Computed values

Crystal  Space group  Method  Remark  Mean atomic volume [Å³/atom]  experimental value
Ca3PdNi  P21/m, No. 11  DFT-PBEsol  -  24  -
KEuPdO3  C2/m, No. 12  DFT-PBEsol  -  15  volume 15.13 Å³/atom (294 K, diffraction)
ordered Sn1.5Si1.5N4  Cc, No. 9  DFT-HSE06  -  13  -
Mn2GeSe4  I-42m, No. 121  DFT-PBEsol  not the ground state  25  Mn2GeSe4 (Pnma): volume 23.35 Å³/atom (diffraction)
Cu4Ag2PdIn3Sn2  Pm, No. 6  DFT-r2SCAN  -  19  -
Sc2Mn2SiGe  Pmn21  DFT-PBEsol  not the ground state  15  -
In  I4/mmm  PET-OMat-S (machine-learned potential)  -  27  volume 25.49 Å³/atom (diffraction)
strontium zinc oxide  Cmcm, No. 63  MS1  -  14  SrZnO2 (Pnma): volume 13.90 Å³/atom (diffraction)
TiAg4  Immm  EAM (force field)  -  17  -
scheelite lanthanum niobate  -  PET-MAD-S 1.6+D3(BJ) (machine-learned potential)  -  14  LaNbO4 (C2/c): volume 13.95 Å³/atom (diffraction)
NbCrGaC  P63mc, No. 186  DFT-r2SCAN  -  13  -
AgCu2AuSn2  Cmcm, No. 63  PET-OMat-S (machine-learned potential)  -  19  -
TaCo4  I4/m  EAM (force field)  -  12  -
MnFe2Co3Ni4  Pmm2  DFT-r2SCAN  doubtful  11  -
Pd8In  I4/mmm, No. 139  DFT-PBEsol  -  15  -
CsHgBiF6  P312, No. 149  DFT-HSE06  -  24  -
Ag4TeSe5  I4/m  WC  -  21  -
K2MnReF12  R-3m, No. 166  DFT-r2SCAN  -  14  -
CaLa2Pt2PdSn3  Amm2, No. 38  PET-OMat-S (machine-learned potential)  -  24  -
YSc3GaN5  Imm2, No. 44  SevenNet-l3i5 (machine-learned potential)  -  12  -
Cs2TaBr4I2  I4/mmm, No. 139  DFT (LDA)  -  33  -
Cs5CuBi2  R-3m, No. 166  DFT-PBEsol  -  44  -
Ta2Sn  I4/mmm, No. 139  DFT-PBEsol  -  19  -
YScSb2  Pmmn, No. 59  DFT-r2SCAN  -  28  -